DFT results

| crystal | space group | case | method | remark | result | measured |
|---|---|---|---|---|---|---|
| antiperovskite Ca3SnO | Pm-3m | (110) in-plane biaxial strain of +2.25% | r2SCAN+D3(BJ) | doubtful: the gap is so narrow that the bands may be crossed or inverted | calculated band gap 0.1 eV | - |
| In2AlGaS4 | P1 | - | LDA | - | formation energy -0.8 eV/atom | - |
| MgCd2HgS4 | Pm | - | PET-MAD-S 1.6 (machine-learned potential) | without LO-TO splitting | highest zone-center phonon frequency 335 cm-1 | - |
| Hg5Zn2Te7 | I-4m2 | - | PBEsol | without LO-TO splitting | highest zone-center phonon frequency 174 cm-1 | - |
| rhombohedral CdSiF6 | R-3 | - | r2SCAN+D3(BJ)-ATM | without LO-TO splitting | highest zone-center phonon frequency 715 cm-1 | - |
| tetragonal MoMnFeAl | P4mm | (100) in-plane biaxial strain of +2.4% | PBEsol | - | density of states within about 0.2 eV of the Fermi level 0.463 states/eV per atom; mean Fermi velocity 2.568 10⁵ m/s; energy relative to the unstrained cell 17.75 meV/atom; mean in-plane stress, positive in tension 9.473 GPa | - |
| Hg4ZnSSe4 | R3m | - | HSE06 | - | calculated smallest direct gap 0.153 eV | - |
| rhombohedral Al4C3 | - | -1.5% uniaxial deformation along [1-100] | PBEsol on HSE06 bands+SOC | - | electron mobility at 300 K (mean over directions) 252.4 cm²/(V s); electron mobility at 300 K (along the stress) 177.8 cm²/(V s); electron mobility at 300 K (across the stress, on average) 289.7 cm²/(V s); hole mobility at 300 K (mean over directions) 55.87 cm²/(V s); hole mobility at 300 K (along the stress) 123.1 cm²/(V s); hole mobility at 300 K (across the stress, on average) 22.26 cm²/(V s) | - |
| AgCoSe2 | C2/m | - | PBEsol | - | highest zone-centre vibration of the computed cell 307.9 cm⁻¹ | - |
| triclinic Pd4AuAl | P-1 | - | r²SCAN | - | volume 15 Å³/atom | - |
| rhombohedral LuInB2O6 | R-3 | - | HSE06 | - | calculated smallest direct gap 6.135 eV | - |
| NbTi2C2 | R-3m | - | SG4 | - | density of states within about 0.2 eV of the Fermi level 0.748 states/eV per atom | - |
| monoclinic BiSeBr | P21/m | - | B3LYP | - | calculated smallest direct gap 2.775 eV | BiSeBr (Pnma): smallest direct gap 1.54 eV (film, room-temperature photoluminescence peak) |
| Ti6AgGe | P-6m2 | - | HISS | - | calculated band gap 0.0 eV | - |
| monoclinic Ca5VO6 | C2/m | -1% uniaxial deformation along [010] | MACE-MPA-0 (machine-learned potential) | not the ground state | energy relative to the unstrained cell 0.762 meV/atom; uniaxial stress, positive in tension -1.808 GPa | - |
| rhombohedral La2NiGa | R3m | - | PBEsol+DMFT | - | largest lasting moment of a d shell in the paramagnet 0.084 μB; largest instantaneous moment of a d shell 1.032 μB; mass enhancement of the quasiparticles 1.088 | - |
| tetragonal YInAl2N4 | I-4 | (001) in-plane biaxial strain of +4.5%, no out-of-plane cell relaxation | HSE06 | - | calculated smallest direct gap 2.753 eV; energy relative to the unstrained cell 55.41 meV/atom; mean in-plane stress, positive in tension 13.91 GPa | - |
| rhombohedral MgLa2SiO6 | R-3 | - | MACE-MPA-0 (machine-learned potential) | - | volume 11 Å³/atom | - |
| orthorhombic Sc3IrGa2AlGe2 | Amm2 | - | PET-OMAD-S (machine-learned potential) | - | shear modulus (Hill average) 61.71 GPa; Young's modulus (Hill average) 154.7 GPa; Poisson's ratio (Hill average) 0.253; longitudinal speed of sound in a polycrystal 5.198 km/s; transverse speed of sound in a polycrystal 2.988 km/s; elastic Debye temperature 383.9 K | - |
| tetragonal YAg2Si2 | I4/mmm | - | PBEsol | - | volume 18 Å³/atom | - |
| rhombohedral BiGa3Te6 | R3m | using the BiSb3Te6 cell parameters | LDA | - | density of states within about 0.2 eV of the Fermi level 0.333 states/eV per atom | - |
| trigonal Sn3S5Se | P31m | - | HSE06+D3(BJ) | - | volume 22 Å³/atom | - |
| tetragonal Hf2Ni2AlSb | I-42d | - | r²SCAN | - | formation energy -0.7 eV/atom | - |
| monoclinic HfS3 | P21/m | +4.5% uniaxial deformation along [010] | LDA | without LO-TO splitting | highest zone-center phonon frequency 496 cm-1 | unstrained HfS3 (P21/m): highest zone-centre phonon 524 cm⁻¹ (298 K, Ag mode, Raman) |